How well do first-principles methods describe C9H18N4O6 (P1)?

Volume
- lab: 8.77 Å³/atom (293 K, diffraction)
- calculated, r²SCAN+rVV10: 8.3 Å³/atom